epsilon-InSe, uniaxial strain ∥ [11-20]: +2.4% | DFT (LDA) (remark: doubtful: the gap is so narrow that the bands may be crossed or inverted) | theoretical band-gap energy 0.08 eV; vs experiment: unstrained InSe (P-6m2): band gap 1.31 eV (4 K, near-band-edge photoluminescence peak)
Li2BeSiTe4 [C2, no. 5] | BEEF-vdW | theoretical band-gap energy 1.51 eV
SrNiPdSn2 [P4/nmm, no. 129] | DFT (r2SCAN) | theoretical band-gap energy 0.00 eV
CrPt9Cu2 [P4/mmm] | hybrid DFT (HSE06) | theoretical band-gap energy 0.00 eV
NbS [P-6m2, no. 187], (10-10) biaxial strain, ε∥ = +2%, ε⊥ = 0 | DFT (PBEsol) | theoretical band-gap energy 0.00 eV
Na2InGaSe4 [Amm2] | LMBJ | theoretical band-gap energy 2.29 eV
Mo2Ti3Hf2N7 [R3m, no. 160], at the lattice parameters of Cr2Ti3Hf2N7 | r²SCAN+rVV10 | theoretical band-gap energy 0.00 eV
YRu4Si6 [I-42m] | HSE12 | theoretical band-gap energy 0.00 eV
Bi6Se5 [C2/m] | HSE12s+SOC | theoretical band-gap energy 0.00 eV
IrAg7 [Fm-3m, no. 225], under 6 GPa | DFT (r2SCAN) | theoretical band-gap energy 0.00 eV
Zr4Pt4SnGeSi2 [Pm, no. 6], uniaxial strain ∥ [001]: -1.2% | PBE0-1/3 | theoretical band-gap energy 2.52 eV
Hf4Se7Te [P3m1, no. 156] | HSE06+D3(BJ) | theoretical band-gap energy 0.00 eV
NiAl5 [P-3m1, no. 164] | WC | theoretical band-gap energy 0.00 eV
Ag2MgSiO4 [I-4, no. 82], at the lattice parameters of Ag2CdSiO4 | DFT (LDA) | theoretical band-gap energy 0.79 eV
Ba2MnB2O6 [R-3m, no. 166] | hybrid DFT (HSE06) (remark: not the ground state) | theoretical band-gap energy 4.86 eV
TaMnGa [I4mm, no. 107] | hybrid DFT (HSE06) | theoretical band-gap energy 0.00 eV
Au2ZnO4 [I4_1/a, no. 88] | rev-vdW-DF2 | theoretical band-gap energy 1.36 eV
Ti4MoGeSi2 [Imm2, no. 44], (001) biaxial strain, ε∥ = +2.4%, ε⊥ = 0 | hybrid DFT (HSE06) | theoretical band-gap energy 0.00 eV
GaB5P6 [P3m1, no. 156], biaxially strained by -1.5% in the (10-10) plane | GFN1-xTB (tight binding) | theoretical band-gap energy 0.38 eV
CuCN [P6mm, no. 183] | DFT (r2SCAN) | theoretical band-gap energy 1.33 eV
LaCoPb6 [P4/mmm, no. 123] | PBEsol+DMFT | theoretical band-gap energy 0.00 eV
3R-CuInO2 | GW (G0W0 from PBE) | theoretical band-gap energy 1.50 eV
CuZr2Sb3 [P-4m2, no. 115], biaxially strained by +2% in the (001) plane | DFT (LDA) | theoretical band-gap energy 0.00 eV
Cu2MoTe4 [I-42m, no. 121] | DFT (LDA) | theoretical band-gap energy 0.22 eV
AgZnGaSe3 [Cm, no. 8], uniaxial strain ∥ [010]: +1.5% | AM05 (remark: doubtful: the gap is so narrow that the bands may be crossed or inverted) | theoretical band-gap energy 0.06 eV
TaNb2VN4 [Pmm2, no. 25], (001) biaxial strain, ε∥ = +3%, ε⊥ = 0 | DFT (LDA) | theoretical band-gap energy 0.00 eV
Cu3NbTe4 [I-42m, no. 121] | SCAN | theoretical band-gap energy 0.00 eV
CsCl-type CsBr [Pm-3m, no. 221], (110) biaxial strain, ε∥ = -2.4%, ε⊥ = 0 | GW (G0W0 from r²SCAN) | theoretical band-gap energy 7.10 eV; vs experiment: unstrained CsBr (Pm-3m): band gap 7.3 eV
NiRu6Al [P4/mmm, no. 123] | hybrid DFT (HSE06) | theoretical band-gap energy 0.00 eV
Al3O [P6_322, no. 182] | WC | theoretical band-gap energy 0.00 eV
LiGeP [P63mc] | GW (G0W0 from HSE06) | theoretical band-gap energy 1.04 eV
Ag3Sn5 [Pmmm] | DFT (PBEsol) | theoretical band-gap energy 0.00 eV